Computed values

Formula & Symmetry & System & Functional & Remark & Volume [Å³/atom] & experiment \\
\hline
Ca2CdSbBi & Cmc2_1 & - & MACE-MPA-0 (machine-learned potential) & - & 30.6 & - \\
LaAuZn2Si & Imm2 & ε_[100] = -2.4%, uniaxial & PET-MAD-S 1.6 (machine-learned potential) & - & 18.9 & - \\
PbSnO3 (lead metastannate) & Fd-3m & under 6 GPa & LDA & - & 14.0 & PbSnO3 (Fd-3m) at ambient pressure: volume = 15.39 Å³/atom (diffraction) \\
C14H10 & P21 & at 4 GPa & r2SCAN+D3(BJ) & - & 7.9 & C14H10 (P21) at ambient pressure: volume = 10.09 Å³/atom (diffraction) \\
Y4Bi2Se9 & P-1 & - & MACE-MPA-0+D3(BJ) (machine-learned potential) & - & 27.8 & - \\
C17H22B10 & P-1 & under 1 GPa & HSE06+D3(BJ) & - & 8.4 & C17H22B10 (P-1) at ambient pressure: volume = 9.63 Å³/atom (293 K, diffraction) \\
SnSi6C7 & Imm2 & - & PET-OMat-S (machine-learned potential) & - & 11.2 & - \\
Sc3Cu4 & I4/mmm & - & HSE06 & - & 16.7 & - \\
Ag3In4Sn & P4mm & - & r2SCAN & - & 22.1 & - \\
W4Mo3 & R-3m & +1.2% equibiaxial strain in (0001) & PBEsol & - & 15.8 & - \\
CaEuFe4Si4 & Cmmm & -3% equibiaxial strain in (010) & MACE-MPA-0 (machine-learned potential) & - & 15.2 & - \\
TiIn & P4/mmm & - & r2SCAN & - & 19.2 & - \\
Pt3Pd5 & I-4m2 & - & PBEsol & - & 14.7 & - \\
ScMnBr5 & C2/c & - & HSE06 & - & 34.4 & - \\
Hf5In11 & P4mm & - & PBEsol & - & 21.3 & - \\
Cs3H2F & Immm & - & PBEsol+D3 & - & 28.1 & - \\
Cs2BaPb2Te4 & C2/m & - & PET-OMat-S (machine-learned potential) & - & 46.5 & - \\
Au3AsS4 & Pmn2_1 & - & r2SCAN & - & 25.5 & - \\
D0a NbNi3 & - & ε_[100] = -2%, uniaxial & r2SCAN & - & 11.9 & unstrained NbNi3 (Pmmn): volume = 12.44 Å³/atom (diffraction) \\
TiFePtNi & P4mm & - & r2SCAN & - & 13.6 & - \\
rutile (titanium dioxide) & - & - & WC & - & 10.4 & volume = 10.39 Å³/atom (300 K, diffraction) \\
TiCrPd4 & C2/m & - & PBEsol & not the ground state & 14.3 & - \\
ordered Ba0.5Ca0.5AgAs & P-3m1 & ε_[11-20] = -0.75%, uniaxial & BEEF-vdW & - & 25.9 & - \\
Ta3Ti3In2 & I4mm & - & r2SCAN+SOC & - & 18.4 & - \\